Simulation summary

| crystal | symmetry | method | magnetic moment per atom [μB/atom] | expt. |
|---|---|---|---|---|
| UAsS | I4/mmm | r2SCAN | 0.9 | UAsS (P4/nmm): saturation moment per atom = 0.39 μB (4.2 K, spontaneous moment from easy-axis magnetisation) |
| CrPdAgAu | Pmmm | optB86b-vdW | 1.0 | - |